PBEsol predicts that ScZnAlO4 in R3m has a mean electron mass of 0.40 electron masses.
HSE06@PBE predicts that anti-Ruddlesden–Popper Ba4As2O in I4/mmm (+0.8% biaxial strain in the (100) plane) has a calculated band gap of 1.3 eV.
PBEsol predicts that TiNbSi2 in Cmmm (-2.4% biaxial strain parallel to (001)) has a lowest optical phonon at the zone centre (negative if imaginary) of 54.37 cm⁻¹.
r2SCAN+rVV10 predicts that a sheet of PbSnO2 (remark: doubtful) has an electron affinity of 2.4 eV.
PET-OMat-S (machine-learned potential) predicts that Fe4CoPtNi2 in P4mm (remark: without LO-TO splitting) has a top optical phonon of 247 cm⁻¹.
LDA gives cubic SrRuO3 in Pm-3m (external pressure of 10 GPa) a net moment of 0.0 μB per atom. Experimentally, SrRuO3 (orthorhombic perovskite, Pnma) at ambient pressure has a saturation moment per atom of 0.32 μB (single crystal, magnetization).
PBEsol gives BaCl2 in P-62m (remark: without LO-TO splitting) a top optical phonon of 221 cm⁻¹.
r2SCAN predicts that CaMnAsBi in I4/mmm (+4.5% biaxial strain parallel to (001)) has a net moment of 0.0 μB per atom.
r2SCAN+D3(BJ) gives Ta2WC3 in Cmcm a density of states within about 0.4 eV of the Fermi level of 0.367 states/eV per atom.
PBEsol predicts that ReO3 in P6322 (-3% biaxial strain parallel to (0001)) has a volume of 11 Å³ per atom. In experiments on unstrained ReO3 (Pm-3m), the volume is 13.02 Å³/atom (diffraction).
PBE predicts that FePt2Ni in Cmmm (-1% biaxial strain parallel to (001)) has a calculated band gap of 0.0 eV.
r2SCAN gives D019 Ti3Ga in P63/mmc a volume of 16 Å³ per atom. As measured, it has a volume of 16.54 Å³/atom (diffraction).
PBEsol predicts that Pd4InBi in P-6m2 (external pressure of 8 GPa) has a density of states within about 0.2 eV of the Fermi level of 0.484 states/eV per atom.
SevenNet-0 (machine-learned potential) predicts that RuPdTi2Ge4 in Pm has a bulk modulus of 137 GPa.
PBE+D3(BJ) gives WTaO4 in P-6m2 an energy of formation of -2.1 eV per atom.
GW (G₀W₀@PBE) predicts that wurtzite MgTe (+2% biaxial strain in (0001), no Poisson relaxation) has a calculated smallest direct gap of 3.296 eV. Experiment gives unstrained MgTe (β, wurtzite, P63mc) a band gap of 3.49 eV (direct).
GLLB-SC predicts that Ba3ZrTi2O9 in Pmm2 has a mean electron mass of 1.09 electron masses.
PBEsol predicts that NbWCN in Pmma has a density of states within about 0.2 eV of the Fermi level of 0.243 states/eV per atom.
PBE predicts that CaLa2Ti in P-3m1 (on the lattice of CaLa2Zr) has a mean distance to the nearest neighbour of 3.354 Å and a mean distance from the Ti site to its 12 nearest neighbours of 3.430 Å.
r2SCAN predicts that Cs6MnFeO5 in Cm has a calculated gap between filled and empty bands at the mesh's k-points, which can be wider than the band gap (0 if under 0.1 eV) of 0.80 eV.
r2SCAN predicts that TlFeGaF6 in P42nm has a largest spin moment on one atom of 3.720 μB.
PBEsol predicts that ScCu2InO4 in C2/m (uniaxial [001] strain of -1.5%) has a volume of 13 Å³ per atom.
Buckingham (force field) gives rutile TiO2 an energy relative to the Pnma structure of -344.0 meV/atom.
PBE predicts that SrAg2 in Imma (+2% biaxial strain parallel to (001)) has a lattice constant a of 4.945 Å, a lattice constant b of 7.926 Å, a lattice constant c of 8.237 Å, a density of 6.241 g/cm³, a mean distance to the nearest neighbour of 3.020 Å and a shortest distance from Sr to its first shell of neighbours of 3.380 Å. Measurements on SrAg2 (Imma) find a = 4.817, b = 7.71, c = 8.263 Å (diffraction, on the paper's own axes).
PBE+D3(BJ) gives AuGaCl4 in C2/m a volume of 24 Å³ per atom.
PBE gives BaCaTi2O6 in Pmm2 a calculated band gap of 2.0 eV.
PBEsol predicts that a sheet of ordered GeS0.5Se0.5 has an ionization potential of 4.4 eV.
PBEsol gives MgHg4SSe4 in Imm2 an energy of formation of -0.4 eV per atom.
PBEsol gives In5BN6 in Cm a mean distance from the B site to its 4 nearest neighbours of 1.760 Å.
SevenNet-l3i5 (machine-learned potential) gives PtMnSb in I-4m2 (remark: not the ground state; doubtful) an energy of formation of -0.4 eV per atom.
PBE predicts that GaAl4PAs4 in R3m (+2% biaxial strain parallel to (0001)) (remark: without LO-TO splitting) has a top optical phonon of 418 cm⁻¹.
PBEsol predicts that Ga2S2Te in I41md (-1.2% biaxial strain in the (001) plane) has a lattice constant a of 6.993 Å, a lattice constant c of 10.22 Å, a density of 4.400 g/cm³, a mean distance to the nearest neighbour of 2.358 Å, a shortest distance from Ga to its first shell of neighbours of 2.309 Å and a longest distance from Ga to its first shell of neighbours of 2.555 Å.